First-principles data

When wurtzite boron monophosphide is calculated with DFT-PBEsol, the Voigt–Reuss–Hill shear modulus is 164.1 GPa, the polycrystalline Young's modulus (Hill) is 372.2 GPa, the single-crystal elastic constant C11 is 412.9 GPa, the single-crystal elastic constant C12 is 62.72 GPa and the single-crystal elastic constant C13 is 27.17 GPa. Experiment gives BP (F-43m) a shear modulus of 136 GPa and a Young's modulus of 324 GPa.
We ran PET-OMAD-S (machine-learned potential) on HgZn₂Se₂Te [P3m1, #156] and found that its Voigt–Reuss–Hill shear modulus is 20.00 GPa, its polycrystalline Young's modulus (Hill) is 53.24 GPa, its single-crystal elastic constant C11 is 82.43 GPa, its single-crystal elastic constant C12 is 37.64 GPa, its single-crystal elastic constant C13 is 34.48 GPa and its single-crystal elastic constant C33 is 95.72 GPa.
We ran PET-OMAD-S (machine-learned potential) on SrZn2As2 [P-3m1] and found that its Voigt–Reuss–Hill shear modulus is 34.77 GPa, its polycrystalline Young's modulus (Hill) is 86.84 GPa, its single-crystal elastic constant C11 is 116.2 GPa, its single-crystal elastic constant C12 is 29.99 GPa, its single-crystal elastic constant C13 is 32.69 GPa and its single-crystal elastic constant C33 is 96.70 GPa.
When zinc-blende beryllium monosulfide is calculated with DFT-PBEsol, the Voigt–Reuss–Hill shear modulus is 66.15 GPa, the polycrystalline Young's modulus (Hill) is 161.8 GPa, the single-crystal elastic constant C11 is 160.3 GPa, the single-crystal elastic constant C12 is 65.70 GPa and the single-crystal elastic constant C44 is 82.84 GPa.
We ran DFT-PBEsol on hawleyite (cadmium monosulfide) (+2% isotropic strain within the (111) plane) and found that its Voigt–Reuss–Hill shear modulus is 18.30 GPa, its polycrystalline Young's modulus (Hill) is 49.41 GPa, its E(ε) − E(0) is 6.102 meV/atom, its average in-plane stress (tensile positive) is 1.988 GPa and its ν_H is 0.350. In experiments on unstrained CdS (P63mc), the Poisson's ratio is 0.38. In experiments on unstrained CdS (hexagonal, P63mc), the shear modulus is 15 GPa (293 K, polycrystal average from single-crystal data) and the Young's modulus is 42 GPa (polycrystal, 293 K).
When L10 PtZn [P4/mmm, #123] is calculated with PET-OMAD-S (machine-learned potential), the Voigt–Reuss–Hill shear modulus is 67.16 GPa, the polycrystalline Young's modulus (Hill) is 179.9 GPa, the single-crystal elastic constant C11 is 301.7 GPa, the single-crystal elastic constant C12 is 113.5 GPa, the single-crystal elastic constant C13 is 155.9 GPa and the single-crystal elastic constant C33 is 230.6 GPa.
When β-cobalt monoaluminide (at 6 gigapascals) is calculated with PET-OMAD-S (machine-learned potential), the Voigt–Reuss–Hill shear modulus is 126.5 GPa, the polycrystalline Young's modulus (Hill) is 315.1 GPa, the single-crystal elastic constant C11 is 324.7 GPa, the single-crystal elastic constant C12 is 147.3 GPa, the single-crystal elastic constant C44 is 160.4 GPa and the ν_H is 0.246. As measured, CoAl (B2, Pm-3m) at ambient pressure has a Young's modulus of 300 GPa (250 K).
When B2 MgAg [Pm3̄m, #221] is calculated with PET-OMAD-S (machine-learned potential), the Voigt–Reuss–Hill shear modulus is 27.13 GPa, the polycrystalline Young's modulus (Hill) is 71.72 GPa, the single-crystal elastic constant C11 is 80.30 GPa, the single-crystal elastic constant C12 is 60.40 GPa, the single-crystal elastic constant C44 is 51.66 GPa and the ν_H is 0.322. In experiments on it, the C11 is 85 GPa, the C12 is 56 GPa (B2, single crystal, 298 K) and the C44 is 47.55 GPa (single crystal, 300 K, ultrasonic pulse-echo).
We ran DFT-PBEsol on LiBGeSe₄ [I4̄, #82] and found that its Voigt–Reuss–Hill shear modulus is 17.28 GPa, its polycrystalline Young's modulus (Hill) is 44.54 GPa, its single-crystal elastic constant C11 is 58.27 GPa, its single-crystal elastic constant C12 is 12.70 GPa and its single-crystal elastic constant C13 is 31.73 GPa.
When ordered Zn₀.₇₅Cd₀.₂₅O [Pm3̄m, #221] is calculated with DFT-PBE, the Voigt–Reuss–Hill shear modulus is 53.63 GPa, the polycrystalline Young's modulus (Hill) is 144.1 GPa, the highest Gamma-point phonon wavenumber of the calculated cell is 505.5 cm^-1, the ν_H is 0.343, the isotropic aggregate V_P is 5.701 km/s and the transverse wave speed c_T in a polycrystalline solid is 2.785 km/s.
When zinc-blende CdSe [F-43m] (at 1 GPa) is calculated with DFT-PBEsol, the Voigt–Reuss–Hill shear modulus is 14.73 GPa, the polycrystalline Young's modulus (Hill) is 40.67 GPa, the single-crystal elastic constant C11 is 67.72 GPa, the single-crystal elastic constant C12 is 51.32 GPa and the single-crystal elastic constant C44 is 21.79 GPa. When CdSe (F-43m) is measured, the Young's modulus is 53 GPa (film, on GaSb (211)B substrate, nanoindentation). When CdSe (P63mc) at ambient pressure is measured, the shear modulus is 15.3 GPa.
We ran PET-OMAD-S (machine-learned potential) on PdPt₃ [Pm3̄m, #221] and found that its Voigt–Reuss–Hill shear modulus is 54.94 GPa, its polycrystalline Young's modulus (Hill) is 153.8 GPa, its highest Gamma-point phonon wavenumber of the calculated cell is 212.2 cm^-1, its enthalpy of mixing ΔH_mix with respect to pure Fm3̄m palladium and Fm3̄m platinum is -35.46 meV/atom, its ν_H is 0.399 and its isotropic aggregate V_P is 4.114 km/s.
We ran PET-OMAD-S (machine-learned potential) on LiAg₂Al [Fm3̄m, #225] and found that its Voigt–Reuss–Hill shear modulus is 32.92 GPa, its polycrystalline Young's modulus (Hill) is 86.80 GPa, its single-crystal elastic constant C11 is 97.67 GPa, its single-crystal elastic constant C12 is 70.49 GPa, its single-crystal elastic constant C44 is 58.67 GPa and its ν_H is 0.318.
When SiSn [P3m1] is calculated with DFT-PBEsol, the Voigt–Reuss–Hill shear modulus is 38.14 GPa, the polycrystalline Young's modulus (Hill) is 94.84 GPa, the single-crystal elastic constant C11 is 119.4 GPa, the single-crystal elastic constant C12 is 36.98 GPa and the single-crystal elastic constant C13 is 29.05 GPa.
When InPd₂Sb [P6̄m2, #187] is calculated with PET-MAD-S 1.6 (machine-learned potential), the Voigt–Reuss–Hill shear modulus is 17.80 GPa, the polycrystalline Young's modulus (Hill) is 50.46 GPa, the single-crystal elastic constant C11 is 111.9 GPa, the single-crystal elastic constant C12 is 107.9 GPa, the single-crystal elastic constant C13 is 80.89 GPa and the single-crystal elastic constant C33 is 150.9 GPa.
We ran DFT-PBEsol on w-BN [P63mc] (at 4 GPa) and found that its Voigt–Reuss–Hill shear modulus is 396.3 GPa, its polycrystalline Young's modulus (Hill) is 894.5 GPa, its single-crystal elastic constant C11 is 976.1 GPa, its single-crystal elastic constant C12 is 151.0 GPa and its single-crystal elastic constant C13 is 68.89 GPa. Experiment gives BN (hexagonal, P63/mmc) at ambient pressure a Young's modulus of 85.5 GPa (ceramic, 298 K, hot-pressed, parallel to pressing direction). Experiment gives BN (zincblende, F-43m) at ambient pressure a shear modulus of 399 GPa (single crystal, Brillouin scattering).
When rutile tin(IV) oxide is calculated with DFT-PBEsol, the Voigt–Reuss–Hill shear modulus is 87.07 GPa, the polycrystalline Young's modulus (Hill) is 226.6 GPa, the single-crystal elastic constant C11 is 227.9 GPa, the single-crystal elastic constant C12 is 161.6 GPa, the single-crystal elastic constant C13 is 142.6 GPa and the single-crystal elastic constant C33 is 402.1 GPa. As measured, SnO2 (P42/mnm) has a shear modulus of 101.8 GPa (cassiterite (rutile structure), 298 K, isotropic average), a Young's modulus of 263 GPa (298 K), a C11 of 261.7 GPa (single crystal), a C12 of 177 GPa (single crystal, ultrasonic pulse superposition), a C13 of 155.5 GPa (single crystal) and a C33 of 449.6 GPa (single crystal).
We ran DFT-PBEsol on ordered MgAgSb₀.₂₅As₀.₇₅ [P4̄3m, #215] and found that its Voigt–Reuss–Hill shear modulus is 15.78 GPa, its polycrystalline Young's modulus (Hill) is 44.15 GPa, its highest Gamma-point phonon wavenumber of the calculated cell is 230.0 cm^-1, its ν_H is 0.399, its isotropic aggregate V_P is 3.992 km/s and its transverse wave speed c_T in a polycrystalline solid is 1.636 km/s.
We ran DFT-PBEsol on ordered Mg₀.₅Zn₀.₅Se [R3̄m, #166] (-3.6% uniaxial deformation along [0001]) and found that its Voigt–Reuss–Hill shear modulus is 34.52 GPa, its polycrystalline Young's modulus (Hill) is 90.37 GPa, its single-crystal elastic constant C11 is 124.2 GPa, its single-crystal elastic constant C12 is 58.15 GPa and its single-crystal elastic constant C13 is 52.16 GPa.
When Sr3CaS4 [Pm-3m] is calculated with PET-OMAD-S (machine-learned potential), the Voigt–Reuss–Hill shear modulus is 33.83 GPa, the polycrystalline Young's modulus (Hill) is 83.79 GPa, the highest Gamma-point phonon wavenumber of the calculated cell is 229.0 cm^-1, the mixing enthalpy with respect to Fm3̄m CaS and Fm3̄m SrS is 20.37 meV/atom, the ν_H is 0.238 and the isotropic aggregate V_P is 5.310 km/s.
When CuPt [P-6m2] is calculated with PET-OMAD-S (machine-learned potential), the Voigt–Reuss–Hill shear modulus is 71.69 GPa, the polycrystalline Young's modulus (Hill) is 192.4 GPa, the single-crystal elastic constant C11 is 346.7 GPa, the single-crystal elastic constant C12 is 164.1 GPa, the single-crystal elastic constant C13 is 120.5 GPa and the single-crystal elastic constant C33 is 327.7 GPa.
When Ga2AlP2As [I-4m2] is calculated with PET-OMAD-S (machine-learned potential), the Voigt–Reuss–Hill shear modulus is 42.06 GPa, the polycrystalline Young's modulus (Hill) is 106.2 GPa, the single-crystal elastic constant C11 is 138.8 GPa, the single-crystal elastic constant C12 is 29.71 GPa, the single-crystal elastic constant C13 is 56.11 GPa and the single-crystal elastic constant C33 is 111.2 GPa.
When VZrTiN₃ [I4mm, #107] is calculated with SevenNet-0 (machine-learned potential), the Voigt–Reuss–Hill shear modulus is 94.50 GPa, the polycrystalline Young's modulus (Hill) is 252.0 GPa, the single-crystal elastic constant C11 is 419.5 GPa, the single-crystal elastic constant C12 is 282.8 GPa, the single-crystal elastic constant C13 is 135.9 GPa and the single-crystal elastic constant C33 is 363.9 GPa.
We ran PET-OMAD-S (machine-learned potential) on ordered CuAl₀.₅Ga₀.₅Se₂ [I4̄, #82] and found that its Voigt–Reuss–Hill shear modulus is 26.91 GPa, its polycrystalline Young's modulus (Hill) is 71.38 GPa, its highest Gamma-point phonon wavenumber of the calculated cell is 340.1 cm^-1, its mixing enthalpy with respect to I4̄2d CuGaSe₂ and I4̄2d CuAlSe₂ is 1.295 meV/atom, its ν_H is 0.327 and its isotropic aggregate V_P is 4.465 km/s.
When ZrPtGe [F4̄3m, #216] (-3% uniaxial deformation along [110]) is calculated with DFT-PBEsol, the Voigt–Reuss–Hill shear modulus is 65.26 GPa, the polycrystalline Young's modulus (Hill) is 173.1 GPa, the E(ε) − E(0) is 9.718 meV/atom, the uniaxial tensile stress (negative in compression) is -5.235 GPa and the ν_H is 0.326.
We ran DFT-PBEsol on CsRbI2 [P4/mmm] and found that its Voigt–Reuss–Hill shear modulus is 4.75 GPa, its polycrystalline Young's modulus (Hill) is 12.37 GPa, its highest Gamma-point phonon wavenumber of the calculated cell is 75.26 cm^-1, its mixing enthalpy with respect to Fm3̄m RbI and Fm3̄m CsI is 8.029 meV/atom, its ν_H is 0.302 and its isotropic aggregate V_P is 2.121 km/s.
We ran DFT-PBEsol on GaBAs₂ [P4̄m2, #115] and found that its Voigt–Reuss–Hill shear modulus is 67.26 GPa, its polycrystalline Young's modulus (Hill) is 163.6 GPa, its single-crystal elastic constant C11 is 192.3 GPa, its single-crystal elastic constant C12 is 29.03 GPa and its single-crystal elastic constant C13 is 60.95 GPa.
We ran PET-OMAD-S (machine-learned potential) on BaMg₂Bi₂ [C2/m, #12] and found that its Voigt–Reuss–Hill shear modulus is 19.89 GPa, its polycrystalline Young's modulus (Hill) is 49.40 GPa, its ν_H is 0.242, its isotropic aggregate V_P is 3.119 km/s, its transverse wave speed c_T in a polycrystalline solid is 1.819 km/s and its Debye temperature from elastic wave velocities is 186.6 K.
We ran MACE-MPA-0 (machine-learned potential) on Ir₂Sb [Fm3̄m, #225] and found that its Voigt–Reuss–Hill shear modulus is 55.16 GPa, its polycrystalline Young's modulus (Hill) is 150.2 GPa, its single-crystal elastic constant C11 is 238.6 GPa, its single-crystal elastic constant C12 is 152.0 GPa, its single-crystal elastic constant C44 is 64.84 GPa and its ν_H is 0.362.
We ran EAM (force field) on CoTi3 [P4/mmm] and found that its Voigt–Reuss–Hill shear modulus is 31.74 GPa, its polycrystalline Young's modulus (Hill) is 87.31 GPa, its single-crystal elastic constant C11 is 137.5 GPa, its single-crystal elastic constant C12 is 94.33 GPa, its single-crystal elastic constant C13 is 117.0 GPa and its single-crystal elastic constant C33 is 128.9 GPa.
We ran DFT-PBEsol on cubic tripotassium antimonide and found that its Voigt–Reuss–Hill shear modulus is 7.42 GPa, its polycrystalline Young's modulus (Hill) is 19.00 GPa, its single-crystal elastic constant C11 is 17.52 GPa, its single-crystal elastic constant C12 is 12.88 GPa and its single-crystal elastic constant C44 is 15.30 GPa.
When ordered Sn₀.₅Si₀.₅O₂ [I4₁md, #109] is calculated with PET-OMAD-S (machine-learned potential), the Voigt–Reuss–Hill shear modulus is 97.82 GPa, the polycrystalline Young's modulus (Hill) is 254.3 GPa, the highest Gamma-point phonon wavenumber of the calculated cell is 852.1 cm^-1, the ν_H is 0.300, the isotropic aggregate V_P is 7.669 km/s and the transverse wave speed c_T in a polycrystalline solid is 4.098 km/s.